According to DFT-r2SCAN, a (110) film of Li (about 7 Å thick, with Ag for the outermost Li) has a calculated band-gap energy of 0.00 eV. At the DFT-PBE level, a neutral silicon-site vacancy (VSi) (next to 1 C) in CSi3 in Fmm2, #42 (periodic cell with 32 atoms) shows a maximum displacement of a host atom from its unrelaxed position of 0.443 Å. According to MACE-MPA-0 (machine-learned potential), Pb2Cd2Se3S in I4/mmm, #139 has a V/N of 26.3 Å^3/atom. At the PBE+D4 level, Cd3F2Br4 in I4/mmm (remark: doubtful) shows a hole effective mass mh* harmonically averaged over directions of 1.556 m_0. At the DFT-PBEsol level, substitutional nitrogen on the oxygen site (NO) (site 6 of 6) in MgZnO2 in P3m1, #156 (1 out of 18) shows an a-axis lattice constant of 3.262 Å, a c-axis length of 15.44 Å, a ⟨d⟩ from the doped site to its 4 NNs of 1.936 Å and a per-atom volume change ΔV/V0 of -0.101 %. At the rev-vdW-DF2 level, γ-GaSe in R3m, #160 shows a V/N of 24.9 Å^3/atom. Measurements on GaSe (P63/mmc) find a volume of 24.24 Å³/atom (diffraction). At the PET-OMAD-S+D3(BJ) (machine-learned potential) level, Cs2Pb2IBr5 in I4/mmm, #139 shows a Debye characteristic temperature from elastic data of 129.1 K. At the DFT-PBEsol level, ZnGeN2 in R3m shows an arithmetic mean of the Voigt and Reuss shear moduli of 77.26 GPa, a VRH Young's modulus of 200.7 GPa, a c11 of 289.0 GPa, a c12 of 124.9 GPa, a c13 of 86.67 GPa and a c33 of 319.5 GPa. At the DFT-r2SCAN level, substitutional iron on the nickel site (FeNi) in NiZnAl4 in I422, #97 (1 out of 4) (remark: doubtful: it includes the strain energy of another functional's geometry) shows a substitution energy of 1.10 eV. At the DFT-r2SCAN level, P substituting for O (site 3 of 8) in Hf2TiVO8 in Pm (1 in 16) shows a calculated HOMO-LUMO energy gap ΔEHL of 0.620 eV. According to DFT-r2SCAN, LaLu2YO6 in Pm (remark: doubtful: it includes the strain energy of another functional's geometry) has a formation energy per atom of -3.87 eV per atom. According to DFT-PBE, Al3PAs2 in I-4m2 (remark: without LO-TO splitting) has a maximum zone-center phonon frequency (no LO-TO splitting) of 416 cm⁻¹. At the DFT-PBE level, GaAl2(100) in C2/m, #12 (21.1 Å thick film) shows a calculated band-gap energy of 0.00 eV. According to DFT-PBEsol, substitutional sulfur on the boron site (SB) in TiNbB4 in P6/mmm, #191 (1 out of 16) has an a-axis lattice constant of 3.092 Å, a c-axis length of 6.525 Å, a ⟨d⟩ from the doped site to its 3 NNs of 1.920 Å and a per-atom volume change ΔV/V0 of 3.204 %. According to DFT-PBEsol, the (001) surface of beta-SnF2 in P212121 (16.5 Å film) has an electron affinity (EA) of 2.35 eV. According to PET-OMAD-S (machine-learned potential), CdPbSSe(11-20) in R3m, #160 (4.1 Å thick film) has a surface energy of 0.23 J m-2.